When ordered GaSe0.5S0.5 in R3m, rhombohedral is calculated with PBEsol+D3(BJ), the atomic volume is 22.2 Å³ per atom. We ran DFT (PBE) on zincblende zinc sulfide and found that its atomic volume is 20.2 Å³ per atom. As measured, it has a volume of 19.78 Å³/atom (diffraction). We ran DFT (PBE) on ordered In0.5Al0.5P in P-4m2, tetragonal and found that its atomic volume is 23.4 Å³ per atom. When hexagonal zinc telluride in P63mc, hexagonal is calculated with PW91, the atomic volume is 29.2 Å³ per atom. In experiments on it, the volume is 27.59 Å³/atom (diffraction). We ran DFT (PBE) on intermetallic NiIr in Pm-3m, cubic (at p = 1.5 GPa) and found that its atomic volume is 12.6 Å³ per atom. When NbSnS2 (niobium tin sulfide) in P63/mmc, hexagonal (at p = 6 GPa) is calculated with DFT (PBEsol), the atomic volume is 19.1 Å³ per atom. As measured, NbSnS2 (P63/mmc) at ambient pressure has a volume of 20.78 Å³/atom (diffraction). When ordered SnS0.5Te0.25Se0.25 in Pm, monoclinic (at p = 6 GPa) is calculated with DFT (PBEsol), the atomic volume is 23.4 Å³ per atom. When Gd2Au2GaP (gadolinium gold gallium phosphide) in P-6m2, hexagonal (at p = 4 GPa) is calculated with PET-OMat-S (machine-learned potential), the atomic volume is 20.6 Å³ per atom. We ran DFT (PBEsol) on ordered In0.25Al0.75N in Cm, monoclinic (uniaxial strain ∥ [010]: -3%) and found that its atomic volume is 11.5 Å³ per atom. We ran AM05 on ordered W0.25Mo0.75N in P2/m, monoclinic (remark: doubtful: the cells may differ in a second way, such as a distortion that only some of them made, so their differences needn't come from the stated change) and found that its atomic volume is 9.8 Å³ per atom. We ran non-SCC DFTB (tight binding) on low cristobalite (silica) (uniaxial strain ∥ [110]: +2%) and found that its atomic volume is 13.8 Å³ per atom. Experimentally, unstrained SiO2 (P41212) has a volume of 14.27 Å³/atom (296 K, diffraction). We ran GFN1-xTB (tight binding) on In2Ga5As7 (indium gallium arsenide) in R3m, rhombohedral and found that its atomic volume is 24.4 Å³ per atom.